According to rev-vdW-DF2, graphite (C) (P63/mmc, no. 194) has a mean atomic volume of 9 Å³/atom. In experiments on it, the volume is 8.82 Å³/atom (diffraction). At the PBEsol level, cubic AlP (under 2 GPa) shows an incompressibility of 95 GPa. Measurements on AlP (F-43m) at ambient pressure find a bulk modulus of 95 GPa.